We ran PBEsol on ordered Cs1.5Li1.5P (R-3m, #166) and found that its formation enthalpy is -0.44 eV/atom.
We ran LDA on NbSi (Cmcm, #63) and found that its density of electronic states g(E) within roughly 0.2 eV on either side of the Fermi level is 0.547 states/eV per atom and its average vF is 5.123 10⁵ m/s.
We ran Stillinger-Weber (force field) on ordered Hg0.25Zn0.75S0.25Te0.75 (P3m1, #156) and found that its cell volume per atom is 27.1 Å^3/atom.
When AuH2K (R-3m, #166) is calculated with r2SCAN, the formation enthalpy is -0.28 eV/atom.
When BaNb2O6 (barium metaniobate) (C2/m, #12) (uniaxial [001] strain of -0.8%) is calculated with HSE06, the cell volume per atom is 15.6 Å^3/atom. In the lab, unstrained BaNb2O6 (P21/c) shows a volume of 13.86 Å³/atom (diffraction).
We ran r2SCAN on Rh5Ag (P4/mmm) (at 4 GPa) and found that its cell volume per atom is 14.1 Å^3/atom.
When LiNi7 (Fm-3m) (on the lattice of PtNi7) is calculated with PBEsol, the softest optical mode frequency at q = 0 (negative if unstable) is 124.4 cm⁻¹.
We ran r2SCAN on Cs2HgPbS4 (C2, #5) and found that its cell volume per atom is 33.6 Å^3/atom.